Formula; Space group; Method; V/N [Å^3/atom]; lab value
Ag2Se; No. 164; r2SCAN; 20.6; Ag2Se (P212121): volume = 19.86 Å³/atom (290 K, diffraction)
ordered Mg0.2Hg0.8S; No. 160; r2SCAN; 25.3; -